Computed values

When orthorhombic RbTlTiO$_{3}$ (No. 62) (temperature: 300) is calculated with Boltzmann equation in r2SCAN+rVV10, the direction-averaged lattice contribution to the thermal conductivity at 300 K from Boltzmann transport theory at the r2SCAN level is 1.01 W/(m K), the lowest directional κ$_{L}$ at 300 K (r2SCAN+vdW) is 0.67 W/(m K), the κ$_{lat}$ anisotropy (most conductive over least conductive direction) at T = 300 K in r2SCAN with a dispersion correction is 2.42, the mode-averaged phonon linewidth normalized by frequency at 300 K in r2SCAN with van der Waals corrections is 6.8 % and the off-diagonal share of the lattice thermal conductivity at 300 K from r2SCAN Boltzmann transport is 27.00 %. We ran Boltzmann equation in r2SCAN on half-Heusler TaCoSn (No. 216) (temperature: 300) and found that its direction-averaged lattice contribution to the thermal conductivity at 300 K from Boltzmann transport theory at the r2SCAN level is 23.20 W/(m K), its lowest directional κ$_{L}$ at 300 K (r2SCAN, phonon BTE) is 23.20 W/(m K), its max/min LTC anisotropy at 300 K (DFT-r2SCAN + BTE) is 1.00, its average phonon linewidth-to-frequency ratio at 300 K from the Boltzmann transport equation with r2SCAN is 0.50 % and its off-diagonal share of the lattice thermal conductivity at 300 K from r2SCAN Boltzmann transport is 0.00 %. In experiments on it, the thermal conductivity is 5.7 W/(m K) (300 K, less the electrons' part). When thortveitite-type indium disilicate (temperature: 300) is calculated with Boltzmann equation in r2SCAN, the direction-averaged lattice contribution to the thermal conductivity at 300 K from Boltzmann transport theory at the r2SCAN level is 9.30 W/(m K), the minimum over directions of the r2SCAN lattice thermal conductivity (LTC) at 300 K is 7.90 W/(m K), the r2SCAN anisotropy ratio (max/min) of the lattice thermal conductivity κ$_{L}$ at 300 K is 1.38, the mean fractional phonon linewidth ⟨Γ/ω⟩ at T = 300 K from r²SCAN is 1.7 % and the off-diagonal share of the lattice thermal conductivity at 300 K from r2SCAN Boltzmann transport is 2.79 %. When tetragonal Al$_{2}$BiSb (No. 122) (temperature: 300, grain: 50) is calculated with Boltzmann equation in r2SCAN+rVV10, the direction-averaged lattice contribution to the thermal conductivity at 300 K from Boltzmann transport theory at the r2SCAN level is 18.29 W/(m K), the lowest directional κ$_{L}$ at 300 K (r2SCAN, phonon BTE) is 16.94 W/(m K), the max/min LTC anisotropy at 300 K (DFT-r2SCAN + BTE) is 1.12, the average phonon linewidth-to-frequency ratio at 300 K from the Boltzmann transport equation with r2SCAN is 0.27 %, the off-diagonal share of the lattice thermal conductivity at 300 K from r2SCAN Boltzmann transport is 0.51 % and the orientationally averaged lattice thermal conductivity κ$_{lat}$ for 50 nm grains at 300 K from the Boltzmann transport equation with r2SCAN is 4.47 W/(m K). When triclinic SnV$_{4}$O$_{12}$ (No. 2) (temperature: 300) is calculated with Boltzmann equation in r2SCAN+rVV10, the direction-averaged lattice contribution to the thermal conductivity at 300 K from Boltzmann transport theory at the r2SCAN level is 3.38 W/(m K), the lowest directional κ$_{L}$ at 300 K (r2SCAN+vdW) is 2.19 W/(m K), the max/min LTC anisotropy at 300 K (DFT-r2SCAN + BTE) is 2.07, the average phonon linewidth-to-frequency ratio at 300 K from the Boltzmann transport equation with r2SCAN is 4.18 % and the off-diagonal share of the lattice thermal conductivity at 300 K from r2SCAN Boltzmann transport is 18.41 %. When Rb2CuTaTe4 (Fddd) (temperature: 300) is calculated with Boltzmann equation in r2SCAN+rVV10, the direction-averaged lattice contribution to the thermal conductivity at 300 K from Boltzmann transport theory at the r2SCAN level is 0.49 W/(m K), the lowest directional κ$_{L}$ at 300 K (r2SCAN, phonon BTE) is 0.25 W/(m K), the max/min LTC anisotropy at 300 K (DFT-r2SCAN + BTE) is 3.15, the average phonon linewidth-to-frequency ratio at 300 K from the Boltzmann transport equation with r2SCAN is 5.55 % and the off-diagonal share of the lattice thermal conductivity at 300 K from r2SCAN Boltzmann transport is 19.62 %. We ran Boltzmann equation in r2SCAN+rVV10 on monoclinic ordered Bi$_{2}$Te$_{1.5}$S$_{1.5}$ (No. 8) (temperature: 300) and found that its direction-averaged lattice contribution to the thermal conductivity at 300 K from Boltzmann transport theory at the r2SCAN level is 1.45 W/(m K), its lowest directional κ$_{L}$ at 300 K (r2SCAN+vdW) is 0.409 W/(m K), its max/min LTC anisotropy at 300 K (DFT-r2SCAN + BTE) is 5.17, its mode-averaged phonon linewidth normalized by frequency at 300 K in r2SCAN with van der Waals corrections is 4.1 % and its off-diagonal share of the lattice thermal conductivity at 300 K from r2SCAN Boltzmann transport is 11.62 %. When monoclinic Cu$_{2}$CdSnTe$_{2}$Se$_{2}$ (No. 5) (temperature: 300, grain: 20) is calculated with Boltzmann equation in r2SCAN+rVV10, the direction-averaged lattice contribution to the thermal conductivity at 300 K from Boltzmann transport theory at the r2SCAN level is 3.95 W/(m K), the lowest directional κ$_{L}$ at 300 K (r2SCAN, phonon BTE) is 3.58 W/(m K), the max/min LTC anisotropy at 300 K (DFT-r2SCAN + BTE) is 1.19, the average phonon linewidth-to-frequency ratio at 300 K from the Boltzmann transport equation with r2SCAN is 2.74 %, the off-diagonal share of the lattice thermal conductivity at 300 K from r2SCAN Boltzmann transport is 2.23 % and the direction-averaged lattice thermal conductivity κ$_{L}$ for 20 nm grains at 300 K from dispersion-corrected r2SCAN is 1.15 W/(m K). When rhombohedral ZrSnO$_{3}$ (No. 160) (temperature: 300) is calculated with Boltzmann equation in r2SCAN, the direction-averaged lattice contribution to the thermal conductivity at 300 K from Boltzmann transport theory at the r2SCAN level is 6.22 W/(m K), the lowest directional κ$_{L}$ at 300 K (r2SCAN, phonon BTE) is 5.28 W/(m K), the max/min LTC anisotropy at 300 K (DFT-r2SCAN + BTE) is 1.27, the average phonon linewidth-to-frequency ratio at 300 K from the Boltzmann transport equation with r2SCAN is 3.00 % and the off-diagonal share of the lattice thermal conductivity at 300 K from r2SCAN Boltzmann transport is 4.00 %. When tetragonal AgCdGaTe$_{3}$ (No. 122) (temperature: 300) is calculated with Boltzmann equation in r2SCAN, the direction-averaged lattice contribution to the thermal conductivity at 300 K from Boltzmann transport theory at the r2SCAN level is 1.74 W/(m K), the lowest directional κ$_{L}$ at 300 K (r2SCAN, phonon BTE) is 1.64 W/(m K), the max/min LTC anisotropy at 300 K (DFT-r2SCAN + BTE) is 1.09, the mean fractional phonon linewidth ⟨Γ/ω⟩ at T = 300 K from r²SCAN is 3.1 % and the relative coherence contribution to the lattice thermal conductivity at 300 K (r2SCAN) is 7.70 %. We ran Boltzmann equation in r2SCAN on orthorhombic TiSn$_{8}$GeO$_{20}$ (No. 35) (temperature: 300) and found that its direction-averaged lattice contribution to the thermal conductivity at 300 K from Boltzmann transport theory at the r2SCAN level is 18.01 W/(m K), its minimum over directions of the r2SCAN lattice thermal conductivity (LTC) at 300 K is 15.8 W/(m K), its max/min LTC anisotropy at 300 K (DFT-r2SCAN + BTE) is 1.31, its average phonon linewidth-to-frequency ratio at 300 K from the Boltzmann transport equation with r2SCAN is 1.20 % and its off-diagonal share of the lattice thermal conductivity at 300 K from r2SCAN Boltzmann transport is 4.37 %. When orthorhombic Ga$_{2}$AlN$_{3}$ (No. 36) (temperature: 300) is calculated with Boltzmann equation in r2SCAN, the direction-averaged lattice contribution to the thermal conductivity at 300 K from Boltzmann transport theory at the r2SCAN level is 119.50 W/(m K), the lowest directional κ$_{L}$ at 300 K (r2SCAN, phonon BTE) is 112.61 W/(m K), the max/min LTC anisotropy at 300 K (DFT-r2SCAN + BTE) is 1.13, the average phonon linewidth-to-frequency ratio at 300 K from the Boltzmann transport equation with r2SCAN is 0.32 % and the off-diagonal share of the lattice thermal conductivity at 300 K from r2SCAN Boltzmann transport is 0.10 %. When orthorhombic SmScSe$_{3}$ (No. 62) (temperature: 300, grain: 50) is calculated with Boltzmann equation in r2SCAN, the direction-averaged lattice contribution to the thermal conductivity at 300 K from Boltzmann transport theory at the r2SCAN level is 1.44 W/(m K), the lowest directional κ$_{L}$ at 300 K (r2SCAN, phonon BTE) is 1.32 W/(m K), the max/min LTC anisotropy at 300 K (DFT-r2SCAN + BTE) is 1.24, the average phonon linewidth-to-frequency ratio at 300 K from the Boltzmann transport equation with r2SCAN is 2.00 %, the off-diagonal share of the lattice thermal conductivity at 300 K from r2SCAN Boltzmann transport is 15.02 % and the direction-averaged κ$_{L}$ (r2SCAN, 300 K, 50 nm grains) is 1.1 W/(m K).